crystal	symmetry	case	expt.	method	remark	result
Sn2Sc2S5 (tin scandium sulfide)	P-3m1, No. 164	-	-	rVV10	-	lowest optical phonon frequency at Γ (imaginary shown as negative) 43.26 cm⁻¹
WF5	C2/c	+1.2% biaxial strain in the (001) plane	-	r²SCAN+rVV10	-	lattice constant a 9.464 angstrom; unit cell dimension b 4.984 angstrom; unit cell dimension c 7.552 angstrom; mass density 5.734 g/cc; mean nearest-neighbour (NN) spacing 1.879 angstrom; shortest W–neighbor distance in the first coordination shell 1.858 angstrom
Ba2GaO3Cl	P4/nmm	-	-	AM05	-	calculated direct band gap 2.179 eV
silicon ditelluride	Ibam, No. 72	biaxial ε∥ = +0.75%, (001) plane	-	r²SCAN+D3(BJ)	without LO-TO splitting	maximum zone-center phonon frequency (no LO-TO splitting) 413 cm⁻¹
Cs2TlVSe4 (cesium thallium vanadium selenide)	I-42m, No. 121	-	-	MACE-MPA-0 (machine-learned potential)	-	second-order elastic constant C11 27.07 GPa; second-order elastic constant C12 6.25 GPa; second-order elastic constant C13 3.39 GPa; second-order elastic constant C33 36.21 GPa; second-order elastic constant C44 -11.44 GPa
Hg3Sb2BrCl	P1, No. 1	-	-	DFT (LDA)	doubtful: the cell and its end members may not have kept one structure	excess enthalpy over a mechanical mixture of P-1 Hg3Sb2Br2 and P-1 Hg3Sb2Cl2 1.490 meV/atom
KInGe (potassium indium germanide)	P-6m2, No. 187	-	-	MACE-MPA-0 (machine-learned potential)	-	second-order elastic constant C44 8.81 GPa; νH 0.275; longitudinal wave speed cL in a polycrystal 3.367 km s⁻¹; S-wave velocity of the polycrystalline material 1.877 km s⁻¹; Debye temperature from elastic constants 193.4 K
Ba2AlTaO6	Fm-3m	at 2 GPa	-	DFT-PBEsol	without LO-TO splitting	maximum zone-center phonon frequency (no LO-TO splitting) 794 cm⁻¹
SiGe	P-6m2, No. 187	-	-	vdW-DF-cx	-	volume per atom 22 Å^3/atom
TaNiB4	Cmmm	-	-	DFT-PBEsol	-	lowest optical phonon frequency at Γ (imaginary shown as negative) 50.27 cm⁻¹; electron-phonon coupling constant λ 0.893; electronic mean free path at room temperature 2.521 nm
chalcopyrite zinc germanium nitride	-	-	ZnGeN2 (alloy, P63mc): refractive index 2.35 (film, at 632.8 nm, rutile prism coupling)	DFT-PBEsol	-	lowest optical phonon frequency at Γ (imaginary shown as negative) 165.6 cm⁻¹; ε∞ (isotropic average) 6.157; polarization-averaged long-wavelength refractive index 2.481
Cu2POF5	Imm2	-	-	DFT-r2SCAN	doubtful: it relaxed to a cell whose proportions differ from the given one's by over 8%	calculated electronic band gap 1.5 eV